First-principles data

compound & symmetry & system & theory & remark & result & measured \\
\hline
ordered CaHf$_{0.5}$Zr$_{0.5}$S$_{3}$ & R3, No. 146 & external pressure of 4 GPa & GGA-PBE & - & lattice constant a 6.682 Å; length of lattice vector c 17.60 Å; mass per unit volume 3.970 g cm⁻³; ⟨d$_{NN}$⟩ 2.567 Å; minimum distance from Ca to its nearest neighbors 2.674 Å; d$_{max}$ from Ca to its first coordination shell 2.849 Å & - \\
Au2 Ba1 Se2 & I4/mmm, No. 139 & - & LDA & without LO-TO splitting & ω$_{max}$(Γ) 164 1/cm & - \\
LaTe & Fm-3m & on the lattice of YTe & GGA-PBE & - & electronic DOS in a window of about ±0.2 eV centered on the Fermi energy 0.594 states/eV per atom; mean Fermi speed 7.332 10⁵ m/s; Hill-averaged shear modulus G$_{H}$ 27.86 GPa; Young's modulus (Voigt–Reuss–Hill average) 76.70 GPa; C$_{11}$ 265.4 GPa; C$_{12}$ 22.33 GPa & - \\
BaAgAs & P63/mmc & - & GGA-PBEsol & - & volume 26.7 Å³/atom & volume 27.32 Å³/atom (diffraction) \\